With HSE06+D3, we obtain for a 2D sheet of BiScTe$_3$ [#160] (layer count 2) a theoretical band gap E$_g$ of 0.64 eV.

With MACE-MPA-0 (machine-learned potential), we obtain for the (11-20) surface of CsIBr2 [R-3m] (12.8 Å film) a γ$_{surf}$ of 0.07 J m⁻².

Calculations on NaAsS$_2$ [#15] with GGA-PBEsol yield a directional harmonic mean hole mass ⟨1/m$_h$*⟩⁻¹ of 1.218 m_0, a Hill-averaged shear modulus G$_H$ of 15.58 GPa, an E$_{VRH}$ of 39.13 GPa, a ν (Hill average) of 0.256 and a longitudinal sound speed in the polycrystalline material of 3.913 km/s.

Calculations on Cl substituting for Se (site 3 of 4) in Sn5S6Se4 [Cm] (1 in 8) with rVV10 (remark: doubtful: it relaxed to a cell whose proportions differ from the given one's by over 8%) yield a substitution energy E$_{sub}$ of -1.10 eV.

Calculations on Pt$_6$Te$_7$I [#160] (two widely spaced dopants) with HSE (remark: doubtful: it includes the strain energy of another functional's geometry) yield a pair interaction energy E$_{int}$ (negative values indicate attraction) of -0.220 eV.

Calculations on the (11$\bar{2}$0) surface of YCaS$_2$ [#194] (5.8 Å thick film) with HSE (remark: doubtful: it includes the strain energy of another functional's geometry) yield a γ$_{surf}$ of 1.00 J m⁻².

Calculations on AlScY$_2$O$_6$ [#148] with r²SCAN yield a cell volume per atom of 11.3 Å3/atom.

With HSE, we obtain for a neutral ruthenium vacancy defect (12-fold site) in Ru$_7$Zr$_4$Ge$_6$ [#229] (vs. pure elements, 34 atoms/cell) (remark: doubtful: it includes the strain energy of another functional's geometry) a formation energy E$_f$ of 2.49 eV.

With TM, we obtain for hafnium incorporated on the zirconium sublattice (site 3 of 3) in Zr$_5$ScN$_6$ [#12] (site fraction 1/15) a density of states N(E) averaged over approximately E$_F$ ± 0.4 eV of 0.306 states/eV per atom.

With rev-vdW-DF2, we obtain for AlCoSi [#216] a density of states N(E) averaged over approximately E$_F$ ± 0.4 eV of 0.648 states/eV per atom.

With BEEF-vdW, we obtain for the (110) surface of Sr4Cu2Al3 [C2/m] (7.8 Å film) (remark: doubtful: it includes the strain energy of another functional's geometry) a γ$_{surf}$ of 0.65 J m⁻².

Calculations on manganese incorporated on the tin sublattice in ilmenite-type zinc metastannate [#148] (site fraction 1/8) with BEEF-vdW yield a net spin magnetization integrated over the cell of 3 μB and a largest local magnetic moment (spin contribution) of 2.738 μB.

With HSE, we obtain for the (001) surface of Pd$_8$Pt$_2$Rh [#12] (5.9 Å thick film) (remark: doubtful: it includes the strain energy of another functional's geometry) a γ$_{surf}$ of 1.84 J m⁻².

With LDA, we obtain for iridium incorporated on the cobalt sublattice in CoTaGe [#216] (site fraction 1/8) (remark: doubtful: it includes the strain energy of another functional's geometry) a substitution energy E$_{sub}$ of 0.33 eV.

With HSE, we obtain for NiCo$_3$O$_8$ [#166] (remark: doubtful) a theoretical band gap E$_g$ of 2.29 eV.

Calculations on Sb substituting for Te (site 4 of 5) in Pt5S2Se3Te5 [P3m1] (1 in 15) with r²SCAN+D3(BJ)-ATM yield a density of states N(E) averaged over approximately E$_F$ ± 0.4 eV of 0.285 states/eV per atom.

Calculations on a 2D sheet of CrTe$_2$I [#12] (layer count 2) with r²SCAN+rVV10 yield a conduction band minimum below the vacuum level of 4.55 eV.

With DSH, we obtain for ordered CdSiP$_{1.5}$As$_{0.5}$ [#5] a theoretical band gap E$_g$ of 1.90 eV.

With GGA-PBEsol, we obtain for ZnMgGe$_3$O$_8$ [#8] a Hill-averaged shear modulus G$_H$ of 60.05 GPa, an E$_{VRH}$ of 159.6 GPa and a ν (Hill average) of 0.329.

With GGA-PBEsol, we obtain for tin incorporated on the antimony sublattice in Al$_6$As$_5$Sb [#146] (site fraction 1/4) (remark: doubtful) a net spin magnetization integrated over the cell of 0.206 μB and a largest local magnetic moment (spin contribution) of 0.025 μB.

Calculations on a neutral niobium vacancy defect (site 4 of 5) in WNb$_5$C$_2$N$_4$ [#156] (vs. pure elements, 48 atoms/cell) with GGA-PBEsol yield a formation energy E$_f$ of 4.33 eV.

With HSE, we obtain for a neutral sulfur vacancy defect in YSO [#64] (supercell of 36 atoms) a mean radial displacement of the defect's first coordination shell (positive outward) of -1.033 Å and a greatest distance moved by any host atom of 1.418 Å.

With AM05, we obtain for Y4AlCl5 [C2/m] a density of states N(E) averaged over approximately E$_F$ ± 0.2 eV of 0.370 states/eV per atom.

In the lab, V2B3 (Cmcm) shows a volume of 8.41 Å³/atom (diffraction). With GGA-PBEsol, we obtain for V$_2$B$_3$ [#63] a cell volume per atom of 8.2 Å3/atom.

Calculations on a neutral C vacancy (next to 1 Mo, 3 Ta and 2 V) in Ta4VMoC4 [P-1] (30-atom cell, from the pure elements) with HSE (remark: doubtful: it includes the strain energy of another functional's geometry) yield a formation energy E$_f$ of 0.28 eV.

With AM05, we obtain for the (110) surface of Y3ScIn4 [P4/mmm] (10.3 Å film) a theoretical band gap E$_g$ of 0.00 eV.

Calculations on HfPd14Ag [P4/mmm] with r²SCAN+SOC yield a density of states N(E) averaged over approximately E$_F$ ± 0.4 eV of 1.042 states/eV per atom.

With HSE, we obtain for indium incorporated on the platinum sublattice in moncheite (platinum ditelluride) (site fraction 1/9) (remark: doubtful: it relaxed to a cell whose proportions differ from the given one's by over 8%) a density of states N(E) averaged over approximately E$_F$ ± 0.4 eV of 0.185 states/eV per atom.

Calculations on Ga substituting for Al in Nb6PtAl [Pm-3] (1 in 4) with r²SCAN+SOC yield a density of states N(E) averaged over approximately E$_F$ ± 0.4 eV of 1.111 states/eV per atom.

Calculations on RbKCaH4 [I4mm] with HSE yield a theoretical widest band gap in the vicinity of the Fermi level of 4.512 eV and a theoretical electronic gap between occupied and empty levels of 4.512 eV.

Calculations on a neutral Cu interstitial in GaAl3P2As2 [R3m] (32-atom cell, from the pure elements) with HSE (remark: doubtful: it includes the strain energy of another functional's geometry) yield a formation energy E$_f$ of 2.12 eV.

With r²SCAN+SOC, we obtain for the (110) surface of IrMo [#123] (9.7 Å thick film) a density of states N(E) averaged over approximately E$_F$ ± 0.2 eV of 0.874 states/eV per atom.